* monoclinic La₅Pb₄ in C2/m, no. 12: r2SCAN+SOC (remark: doubtful: it includes the strain energy of another functional's geometry) energy of formation -0.78 eV per atom [expt.: La5Pb4 (Pnma): formation enthalpy = -621.3 kJ/mol (300 K, direct isoperibol calorimetry)]
* rhombohedral TlRbSn₂O₃ in R3̄m, no. 166: GGA-PBEsol energy of formation -1.21 eV per atom